## CsGaSb4Si2Se12 (Cc)
HSE results
calculated E_g: 2.46 eV

## Mg2NiCuZn2 (C2/m)
HSE results
calculated E_g: 0.00 eV

## TiW2Si3O14 (C2)
r²SCAN results
calculated E_g: 3.54 eV

## NaSr5GeSe5 (Cm)
HSE results
calculated E_g: 1.98 eV

## LiMoIn26P26 (lithium molybdenum indium phosphide) (R3m)
HSE results
calculated E_g: 0.58 eV

## Be6BPO4N4 (Pnma)
HSE results
calculated E_g: 6.80 eV

## In8Ga6O21 (indium gallium oxide) (P63/m)
HSE results
calculated E_g: 3.14 eV

## Li3VSe4 (lithium vanadium selenide) (I-42m)
HSE results
calculated E_g: 2.12 eV

## BaMg6Al6Ti2O20 (R-3)
r²SCANh results
calculated E_g: 5.13 eV

## intermetallic Fe2RhAu2 (I4/mmm)
r²SCAN results
calculated E_g: 0.00 eV

## ZrSi2 (zirconium silicide) (Cmcm)
HSE results
calculated E_g: 0.00 eV
measured: band gap = 0 eV (metallic, no gap)

## Na4MoO5 (sodium molybdenum oxide) (P-1)
HSE results
calculated E_g: 4.39 eV

## Sc6WC6 (scandium tungsten carbide) (R-3)
HSE results
calculated E_g: 0.00 eV

## LaCu2AlS4 (lanthanum copper aluminum sulfide) (P3121)
HSE results
calculated E_g: 2.04 eV

## SnO2 (tin oxide) (Pbca)
HSEsol results
calculated E_g: 3.28 eV
measured: SnO2 (phase not stated): band gap = 3.5 eV (approximate value, undoped n-type)

## LaAg3Se3 (lanthanum silver selenide) (R-3)
HSE results
calculated E_g: 1.83 eV

## ScO(NO3) (I4/m)
HSE results
calculated E_g: 4.61 eV

## Ge4Se (Cmcm)
HSE results
calculated E_g: 0.00 eV

## CsNdMgTe3 (cesium neodymium magnesium telluride) (Cmcm)
HSE results
remark: 4f levels left out
calculated E_g: 2.22 eV

## Th2CdZnAs2N2 (Pccm)
HSE results
calculated E_g: 1.36 eV

## C53O (F-43m)
DD-r²SCANH results
calculated E_g: 1.52 eV

## Y2BiGaO7 (yttrium bismuth gallium oxide) (P-1)
HSE results
calculated E_g: 3.34 eV

## Th3N4 (thorium nitride) (I-43d)
HSE results
calculated E_g: 2.71 eV
measured: Th3N4 (R-3m): band gap = 1.7 eV

## Mg5Ni2O8 (Immm)
r²SCAN+U results
calculated E_g: 1.30 eV